First-principles data

BN [P-6m2], +1.5% biaxial strain in the (0001) plane | vdW-DF | theoretical min. direct gap: 4.351 eV [expt.: BN (hexagonal (h-BN), P63/mmc): smallest direct gap = 6.4 eV (film, 300 K, photocurrent spectroscopy)]
TaReS3Te [P3m1] | PBE+D3(BJ) | crystal density: 8.279 g/cm³ | mean nearest-neighbour (NN) spacing: 2.481 Å | cell length a: 3.353 Å | unit-cell edge length c: 12.17 Å | average Re-site bond length (6 nearest neighbors): 2.407 Å
Ta2TiCN2 [Amm2] | DFT (PBE) | average volume per atom: 11.6 Å³ per atom
LiAuB2C2 [Imm2] | SCAN (remark: doubtful: it includes the strain energy of another functional's geometry) | enthalpy of formation: 0.00 eV atom⁻¹